orthorhombic CdTe$_2$ (Pnnm)
functional: r²SCAN+rVV10
E$_f$: -0.3 eV/atom

monoclinic K$_2$BiCu$_4$O$_8$ (P2/c)
functional: r2SCAN
E$_f$: -1.0 eV/atom

trigonal Li$_3$Zr$_6$O$_2$ (P-3m1)
functional: r2SCAN
E$_f$: -1.0 eV/atom

rhombohedral Mg$_{26}$SiTe$_{27}$ (R3m)
functional: r2SCAN
E$_f$: -1.0 eV/atom

Li3IrPd4Cd4In4 (Fm-3m)
functional: r²SCAN+rVV10
E$_f$: -0.4 eV/atom

tetragonal Sr$_2$MgH$_2$S$_2$ (I4/mmm)
functional: HSE06
E$_f$: -1.4 eV/atom

NbCu2Au15In2 (Pm)
functional: HSE06
E$_f$: -0.1 eV/atom

ScGeTe (P4/nmm)
functional: r²SCAN+rVV10
E$_f$: -0.9 eV/atom

orthorhombic PdHg$_2$ (Cmmm)
functional: r²SCAN+rVV10
E$_f$: -0.1 eV/atom

rhombohedral Ca$_3$La$_2$Co$_6$ (R-3m)
functional: r²SCAN+rVV10
E$_f$: 0.1 eV/atom

rhombohedral copper(III) oxide (Cu$_2$O$_3$) (R-3c)
functional: r²SCAN+U
E$_f$: -0.5 eV/atom

tetragonal Ba$_4$Bi$_2$Se (I-42d)
functional: r2SCAN
E$_f$: -1.5 eV/atom

Bi4TeSe5 (P2/m)
functional: r²SCAN+rVV10
E$_f$: -0.4 eV/atom

IrAl3 (P63/mmc)
functional: r2SCAN
E$_f$: -0.7 eV/atom

tetragonal Ca$_3$Y$_2$Si$_3$O$_{12}$ (I4$_1$/acd)
functional: r2SCAN
E$_f$: -3.4 eV/atom

rhombohedral platinum ditelluride (PtTe$_2$) (R-3m)
functional: r²SCAN+rVV10
E$_f$: -0.4 eV/atom
experiment: PtTe2 (P-3m1): formation enthalpy = -81 kJ/mol (powder, 298.15 K, calorimetry)